Simulation summary

formula & symmetry & case & functional & remark & result & measured \\
\hline
orthorhombic manganese sulphate & Cmcm, no. 63 & -3.6% isotropic strain within the (001) plane & r²SCAN & - & magnetization M 0.83 μB per atom & - \\
tetragonal TiCo$_{4}$Al$_{3}$ & P4/mmm, no. 123 & +2.4% isotropic strain within the (110) plane & r²SCAN & - & N(E) within ~0.2 eV of E$_{F}$ 0.555 states/eV per atom; elastic strain energy 14.34 meV/atom; mean in-plane stress (negative in compression) 8.155 GPa & - \\
Nb4Mo2Si3Ge & Immm & - & r²SCAN & - & calculated density 7.695 g/cm³; average nearest-neighbor distance ⟨d$_{NN}$⟩ 2.523 Å; unit-cell parameter a 7.099 Å; cell parameter along the b axis 9.355 Å; length of lattice vector c 9.364 Å & - \\
monoclinic Hf$_{2}$PtSe$_{3}$Te$_{3}$ & Cm, no. 8 & - & HSE12 & - & computed VBM–CBM gap 0.90 eV & - \\
SrCu2SiS4 & P-42c & at 3 GPa & HSE & - & computed VBM–CBM gap 2.08 eV & SrCu2SiS4 (trigonal) at ambient pressure: band gap 3.04 eV \\
tetragonal Fe$_{4}$Ir$_{2}$GaSn & P$\bar{4}$m2, no. 115 & - & GGA-PBEsol & - & magnetization M 1.27 μB per atom & - \\
orthorhombic carbon dioxide & Pbcn, no. 60 & P = 4 GPa & HSE06+D3 & - & unit-cell parameter a 4.469 Å; cell parameter along the b axis 5.881 Å; length of lattice vector c 5.473 Å; calculated density 2.033 g/cm³; average nearest-neighbor distance ⟨d$_{NN}$⟩ 1.160 Å; shortest center-to-vertex distance in the O coordination polyhedron 1.160 Å & CO2 (solid, Pa-3) at ambient pressure: density 1564 kg/m³ (194.75 K, solid at sublimation point) \\
TaZnPd6 & P-6m2 & - & r2SCAN+rVV10 & - & cell volume per atom 14.7 Å³ per atom & - \\
tetragonal Ca$_{2}$PH & P4/nmm, no. 129 & - & PET-OMat-S (machine-learned potential) & without LO-TO splitting & highest optical phonon frequency at Γ 1114 cm^-1 & - \\
orthorhombic TaW$_{3}$Se$_{8}$ & Imm2, no. 44 & - & rev-vdW-DF2 & - & cell volume per atom 20.9 Å³ per atom & - \\
ZnAl2SnO6 & R3 & - & LDA & - & hole effective mass m$_{h}$* harmonically averaged over directions 2.015 m_e & - \\
triclinic C$_{7}$H$_{6}$FN$_{3}$O$_{4}$S$_{2}$ & P1, no. 1 & +2.4% isotropic strain within the (001) plane & PET-OMAD-S+D3(BJ) (machine-learned potential) & - & cell volume per atom 11.2 Å³ per atom & - \\
rhombohedral Cs$_{3}$MoO$_{3}$F$_{3}$ & R3, no. 146 & - & SCAN & - & computed minimum direct energy gap 4.496 eV & - \\
Lu6WO12 & R-3 & - & GGA-PBEsol & - & cell volume per atom 12.7 Å³ per atom & - \\
monoclinic Tl$_{2}$PbBr$_{4}$ & C2/m, no. 12 & -2.4% uniaxial strain parallel to [100] & r²SCAN & - & cell volume per atom 36.0 Å³ per atom & - \\
LN-type zinc tin trioxide & - & biaxially strained by +1.5% in the (11$\bar{2}$0) plane, cell otherwise fixed & PBE0 & - & computed VBM–CBM gap 3.58 eV & unstrained ZnSnO3 (R3c): band gap 3.4 eV \\
orthorhombic Ba$_{2}$ZnAl & Imm2, no. 44 & -2.25% isotropic strain within the (100) plane & N12 & - & cell volume per atom 29.9 Å³ per atom & - \\
hexagonal scandium monotelluride & P6$_{3}$/mmc, no. 194 & +2% isotropic strain within the (0001) plane & HSE & - & N(E) within ~0.2 eV of E$_{F}$ 0.442 states/eV per atom; elastic strain energy 5.269 meV/atom; mean in-plane stress (negative in compression) 1.642 GPa & - \\
trigonal Ag$_{2}$PdSn & P3m1, no. 156 & - & GGA-PBEsol & - & heat of formation -0.05 eV atom⁻¹ & - \\
trigonal CuAlF$_{6}$ & P$\bar{3}$, no. 147 & - & r²SCAN & doubtful & cell volume per atom 10.7 Å³ per atom & - \\
tetragonal Pt$_{2}$Ni$_{3}$ & I4/mmm, no. 139 & in the unit cell of Pt$_{2}$Ag$_{3}$ & SevenNet-0 (machine-learned potential) & - & bulk modulus K 60 GPa & - \\
Cu2Mo2O7 & P-1 & - & HSE & - & computed VBM–CBM gap 2.22 eV & - \\
monoclinic Fe$_{2}$Co$_{2}$Cu$_{5}$Au$_{3}$ & Cm, no. 8 & -0.5% isotropic strain within the (001) plane & GGA-PBEsol & - & magnetization M 0.74 μB per atom & - \\
BaCu2O2 & I41/amd & +3% uniaxial strain along [001], other dimensions held & rigid-ion Morse (force field) & doubtful: it relaxed to a cell whose proportions differ from the given one's by over 8% & elastic strain energy 5.771 meV/atom; tension-positive uniaxial stress 3.573 GPa & - \\
tetragonal lead zirconate titanate 50/50 & P4/mmm, no. 123 & - & LDA & - & heat of formation -2.67 eV atom⁻¹ & - \\
orthorhombic Ag$_{2}$AuCu$_{5}$ & Amm2, no. 38 & - & r²SCAN & - & cell volume per atom 13.7 Å³ per atom & - \\
monoclinic CaIn$_{2}$I$_{4}$ & C2/m, no. 12 & - & evGW0@r2SCAN & - & computed VBM–CBM gap 3.68 eV & - \\
rhombohedral Ta$_{3}$IrNi$_{3}$Si$_{5}$ & R3m, no. 160 & - & MACE-MPA-0 (machine-learned potential) & - & single-crystal elastic constant C44 24.93 GPa; isotropic Poisson ratio (VRH) 0.416; longitudinal wave velocity of the polycrystalline aggregate 4.728 km/s; transverse wave speed c$_{T}$ in a polycrystalline solid 1.796 km/s; Debye temperature (elastic) 243.6 K & - \\
tetragonal tantalum monophosphide & I4$_{1}$md, no. 109 & +1.6% uniaxial strain parallel to [110] & LDA & - & computed VBM–CBM gap 0.00 eV & unstrained TaP (I41md): band gap 0 eV (metallic, no gap) \\
trigonal Pb$_{3}$P$_{2}$Se$_{6}$ & P$\bar{3}$, no. 147 & +2% uniaxial strain parallel to [1$\bar{1}$00] & HSE & - & cell volume per atom 29.0 Å³ per atom & - \\
AgNCO & R3m & - & vdW-DF-cx & doubtful: it relaxed to a cell whose proportions differ from the given one's by over 8% & hole effective mass m$_{h}$* harmonically averaged over directions 1.206 m_e & - \\
triclinic GeSbF$_{5}$ & P1, no. 1 & - & rev-vdW-DF2 & - & computed VBM–CBM gap 4.39 eV & - \\